DFT results

## ordered AlSb<sub>0.5</sub>As<sub>0.5</sub> [P-4m2]
PBE+D3(BJ) results
V/N: 26.2 Å³ per atom

## CdHg<sub>2</sub>Te<sub>3</sub>, (010)-cut slab, about 14 Å thick ({110} on the underlying cubic axes), with S for the outermost Te
PBEsol results
E<sub>vac</sub> − E<sub>CBM</sub>: 5.07 eV

## GeSiCSn [Pm], neutral Si-site vacancy (next to 4 Ge), 24-atom cell, from the pure elements
vdW-DF-cx results
remark: doubtful: it includes the strain energy of another functional's geometry
defect formation enthalpy ΔH<sub>f</sub>: 0.20 eV

## TiRuIrAl [P4mm], neutral Ti on the Al site, 32-atom cell
PW91 results
remark: doubtful: the moment doesn't fit the electron count, so bands are partly filled on this k-mesh
total magnetic moment per cell: 0.646 Bohr magnetons
highest spin magnetic moment among all atomic sites: 0.070 Bohr magnetons

## ScAl3 [P4/mmm], Ge substituting for Al (site 1 of 2), under -1.5% of biaxial strain in the (001) plane, 4.17% Ge
PBE results
N(E) within ~0.4 eV of E<sub>F</sub>: 0.337 states/eV per atom

## TaNbN [P3m1], neutral C in an interstitial position, 27-atom cell, from the pure elements
PET-OMAD-S (machine-learned potential) results
defect formation enthalpy ΔH<sub>f</sub>: -0.52 eV

## HfZrSnS<sub>6</sub> [P3m1], Se at the S position (site 2 of 6), 1 in 24
PBE+D3(BJ) results
a-axis lattice constant: 3.639 Å
lattice constant c: 17.36 Å
mean distance between the dopant and its 3 nearest neighbours: 2.678 Å
atomic volume change ΔΩ/Ω<sub>0</sub>: 0.746 %

## NbW<sub>2</sub>Mo(010) surface [Imm2], 9.1 Å film
PBE results
calculated energy band gap: 0.00 eV

## silicon dioxide, (100)-cut slab, about 13 Å thick, with S for the outermost O
PBE results
average nearest-neighbour interatomic distance: 1.810 Å
height difference Δz between the highest and lowest atoms: 13.45 Å
nearest-neighbor distance between a substituted site and the rest of the film: 2.071 Å

## titanium monosilicide(10-10) surface [P6<sub>3</sub>/mmc], 5.9 Å film
r2SCAN results
remark: doubtful
N(E) within ~0.2 eV of E<sub>F</sub>: 0.338 states/eV per atom

## Sn<sub>3</sub>SSe<sub>5</sub> [Cm], atomically thin sheet, 1 layer
HSE06@PBE results
calculated minimum direct energy gap: 1.486 eV
expt.: bulk Sn3SSe5 (alloy, P-3m1): optical gap = 1.41 eV (300 K, piezoreflectance)

## AlIn<sub>2</sub>P<sub>2</sub>As [Cm]
PBE results
electron effective mass: 0.07 m_e